Calculated properties

Cs2HgS2 in P21/c, substitutional silver on the mercury site, site fraction 1/6 by HSE06@PBE → theoretical max. energy gap near E_F 2.440 eV, theoretical HOMO-LUMO gap 0.779 eV, total magnetic moment per cell 1 μB, maximum site-projected spin moment 0.177 μB
zinc telluride, substitutional cadmium on the zinc site, site fraction 1/16 by PBE0@PBE → theoretical max. energy gap near E_F 2.682 eV, theoretical HOMO-LUMO gap 2.682 eV [experiment: undoped ZnTe (F-43m): band gap 2.39 eV (2 K)]
low-temperature lithium arsenate by HSE06@PBE → theoretical max. energy gap near E_F 6.482 eV, theoretical HOMO-LUMO gap 6.482 eV
InGaO3 in R-3, substitutional tin on the gallium site, site fraction 1/8 by DFT-PBEsol → theoretical max. energy gap near E_F 1.124 eV, theoretical HOMO-LUMO gap 0.000 eV [experiment: undoped InGaO3 (β-Ga2O3 type, C2/m): band gap 3.3 eV (approximate)]
LiH in R-3m, Mn substituting for Li, under -2.4% of biaxial strain in the (111) plane, 1 in 16 by PBE0 (remark: doubtful) → theoretical max. energy gap near E_F 2.901 eV
HfZrN2F2 in P-4m2, neutral vacant fluorine site, periodic cell with 24 atoms by HSE06@PBE → theoretical max. energy gap near E_F 2.821 eV, theoretical HOMO-LUMO gap 1.065 eV, total magnetic moment per cell 1 μB, maximum site-projected spin moment 0.090 μB
Ba2ZrTiO6 in Fm-3m, substitutional niobium on the titanium site, site fraction 1/4 by hybrid DFT (HSE06) → theoretical max. energy gap near E_F 3.727 eV, theoretical HOMO-LUMO gap 0.000 eV [experiment: undoped Ba2ZrTiO6 (alloy, Pm-3m): band gap 3.3 eV (diffuse reflectance)]
lanthanum yttrium oxide in R32, neutral vacant oxygen site (site 1 of 2), periodic cell with 40 atoms by hybrid DFT (HSE06) → theoretical max. energy gap near E_F 3.722 eV, theoretical HOMO-LUMO gap 1.516 eV
InGa3Se4 in P3m1, Zn substituting for In, 1 in 4 by PBE+D3(BJ) → theoretical max. energy gap near E_F 0.363 eV, theoretical HOMO-LUMO gap 0.000 eV
nickel(II) bromide in R-3m, substitutional indium on the nickel site, In doping level: 25% by DFT-PBEsol → theoretical max. energy gap near E_F 0.667 eV, theoretical HOMO-LUMO gap 0.000 eV [experiment: undoped NiBr2 (R-3m): band gap 3.5 eV (single crystal, 100 K, photoconductivity)]
hafnium silicate in F-43m, substitutional silver on the silicon site, site fraction 1/4 by DFT (LDA) → theoretical max. energy gap near E_F 2.788 eV, theoretical HOMO-LUMO gap 0.000 eV [experiment: undoped HfSiO4 (amorphous): band gap 6.0 eV]
GaAl2Sb3 in P3m1, substitutional phosphorus on the antimony site (next to 1 Al and 3 Ga), site fraction 1/12 by B3LYP → theoretical max. energy gap near E_F 1.279 eV, theoretical HOMO-LUMO gap 1.279 eV
Al4Se3S in P3m1, substitutional zinc on the aluminum site (site 2 of 4), site fraction 1/16 by hybrid DFT (HSE06) (remark: doubtful: the moment doesn't fit the electron count, so bands are partly filled on this k-mesh) → theoretical max. energy gap near E_F 1.309 eV, theoretical HOMO-LUMO gap 0.000 eV, total magnetic moment per cell 0.500 μB, maximum site-projected spin moment 0.054 μB
In3P2As in P3m1, neutral As vacancy, 24-atom cell by DFT (LDA) (remark: doubtful) → theoretical max. energy gap near E_F 0.209 eV
Al5PAs3Sb in P1, neutral Al interstitial, 30-atom cell by DFT (r2SCAN) → theoretical max. energy gap near E_F 0.315 eV, theoretical HOMO-LUMO gap 0.000 eV
Cd3SeTe2 in Cm, substitutional antimony on the selenium site, site fraction 1/5 by hybrid DFT (HSE06) → theoretical max. energy gap near E_F 0.702 eV, theoretical HOMO-LUMO gap 0.147 eV, maximum site-projected spin moment 0.202 μB
Ge3Si3N8 in R3, neutral vacant germanium site, periodic cell with 28 atoms by HSEsol → theoretical max. energy gap near E_F 2.213 eV, theoretical HOMO-LUMO gap 1.259 eV, total magnetic moment per cell 4 μB, maximum site-projected spin moment 0.577 μB
HfSnSiGeO8 in I-4m2 by HSE06@PBE → theoretical max. energy gap near E_F 4.096 eV, theoretical HOMO-LUMO gap 4.096 eV
HfSSe in P3m1, N substituting for S, 1 in 9 by PBE+D3(BJ) → theoretical max. energy gap near E_F 0.560 eV, theoretical HOMO-LUMO gap 0.000 eV
GeSi3O8 in C2, substitutional boron on the silicon site (site 1 of 2), site fraction 1/6 by optB88-vdW → theoretical max. energy gap near E_F 4.522 eV, theoretical HOMO-LUMO gap 0.196 eV
Mg6ZnO7 in C2/m by DFT (r2SCAN) → theoretical max. energy gap near E_F 4.516 eV, theoretical HOMO-LUMO gap 4.516 eV
MgZnO2 in R-3m by r²SCAN+D3(BJ) → theoretical max. energy gap near E_F 3.108 eV, theoretical HOMO-LUMO gap 3.108 eV [experiment: MgZnO2 (alloy, P63mc): band gap 4.5 eV (film)]
In2SeS in R3m, neutral selenium self-interstitial, periodic cell with 28 atoms by PBE0@PBE → theoretical max. energy gap near E_F 2.086 eV, theoretical HOMO-LUMO gap 2.086 eV
MgZn5O6 in R3, substitutional aluminum on the zinc site (site 3 of 3), site fraction 1/10 by revPBE → theoretical max. energy gap near E_F 1.268 eV, theoretical HOMO-LUMO gap 0.000 eV
LiGaAsI in R3m, substitutional cadmium on the lithium site, Cd doping level: 14.3% by PBE+D4 → theoretical max. energy gap near E_F 0.567 eV, theoretical HOMO-LUMO gap 0.000 eV
ScIn2AlO6 in P-6m2, substitutional nitrogen on the oxygen site (next to 3 Al), site fraction 1/18 by DFT-PBE → theoretical max. energy gap near E_F 1.367 eV, theoretical HOMO-LUMO gap 1.367 eV
BaCdSbF in P4/nmm, substitutional tellurium on the antimony site, Te doping level: 25% by PW91 → theoretical max. energy gap near E_F 0.320 eV, theoretical HOMO-LUMO gap 0.000 eV
W4SSe7 in P3m1 by optB88-vdW → theoretical max. energy gap near E_F 0.748 eV, theoretical HOMO-LUMO gap 0.748 eV
Li2TaNbO6 in Amm2, neutral O vacancy (next to 2 Li and 1 Ta), 30-atom cell by HSE06@PBE → theoretical max. energy gap near E_F 3.144 eV, theoretical HOMO-LUMO gap 2.219 eV
sodium hexafluoroarsenate in R-3, substitutional lithium on the sodium site, site fraction 1/4 by mBJ → theoretical max. energy gap near E_F 8.158 eV, theoretical HOMO-LUMO gap 8.158 eV
La3ScO6 in R3 by hybrid DFT (HSE06) → theoretical max. energy gap near E_F 5.076 eV, theoretical HOMO-LUMO gap 5.076 eV
GeSi5 in Cm, substitutional phosphorus on the silicon site (site 1 of 10), site fraction 1/30 by LAK (remark: doubtful) → theoretical max. energy gap near E_F 0.597 eV